* titania [P3221], (0001) biaxial strain, ε = +0.8%: DFT-r2SCAN (remark: doubtful) hole effective mass (harmonic mean over directions) 1.701 mₑ [measured: unstrained TiO2 (anatase, I41/amd): hole mass 0.8 m_e (298 K)]
* Zn2MgO3 [Cm], +2.4% (100) biaxial strain, out-of-plane dimension fixed: DFT-PBEsol mean distance to the closest neighbouring atom 2.001 angstrom, smallest first-neighbour distance of zinc 1.995 angstrom, longest Zn–X distance (X = first-shell neighbor) 2.018 angstrom
* cuprite-type silver(I) oxide: WC V/N 17.5 A^3/atom [measured: volume 17.98 Å³/atom (diffraction)]
* TiHf4C2N3 [R3m], under uniaxial strain of +0.75% in the [0001] direction: DFT-PBEsol V/N 11.4 A^3/atom
* MgZn3O4 [Pm], +3% shear strain between [100] and [001]: HSE06@PBE computed lowest direct band-gap energy E_dir 2.996 eV [measured: MgZn3O4 (alloy, P63mc): band gap 3.83 eV (film, optical absorption)]
* ZnMg2O3 [P-3m1], (11-20) biaxial strain, ε = +0.5%: optB88-vdW computed lowest direct band-gap energy E_dir 3.059 eV
* WTaS3Te [P3m1]: r2SCAN+rVV10 a 3.341 angstrom, lattice constant c 12.71 angstrom, theoretical density 7.950 g/cm3, mean distance to the closest neighbouring atom 2.495 angstrom
* SiSn [R-3m]: LAK V/N 28.3 A^3/atom
* HfO2 [P42/nmc]: PET-MAD-S 1.6 (machine-learned potential) V/N 11.1 A^3/atom [measured: HfO2 (P21/c): volume 11.53 Å³/atom (diffraction)]
* SrCa3 [Pm-3m]: optB88-vdW (remark: doubtful) mean density of states in a window of roughly ±0.2 eV centred on EF 1.259 states/eV per atom, average vF 3.337 10⁵ m/s
* InAg3 [P-3m1], +2.4% (0001) biaxial strain, out-of-plane dimension fixed: DFT-PBEsol mean density of states in a window of roughly ±0.2 eV centred on EF 0.279 states/eV per atom, E(ε) − E(0) 12.74 meV atom⁻¹, mean biaxial stress (tension positive) 4.299 GPa
* SnTiPb2O6 [P4/mmm], P = 2.5 GPa: DFT-PBE computed band gap 1.86 eV
* Ta2CuLiO6 [R3]: DFT-PBEsol hole effective mass (harmonic mean over directions) 3.251 mₑ
* CuAgO2 [C2/m], -3% (001) biaxial strain, out-of-plane dimension fixed: DFT-PBE mean distance to the closest neighbouring atom 1.932 angstrom, smallest first-neighbour distance of oxygen 1.859 angstrom, longest O–X distance (X = first-shell neighbor) 1.859 angstrom
* Na5Cl3I2 [C2/m], (001) biaxial strain, ε = -1%: PET-OMAD-S (machine-learned potential) V/N 26.1 A^3/atom
* PtSiCSn [P3m1]: MACE-MPA-0 (machine-learned potential) elastic stiffness coefficient c44 12.92 GPa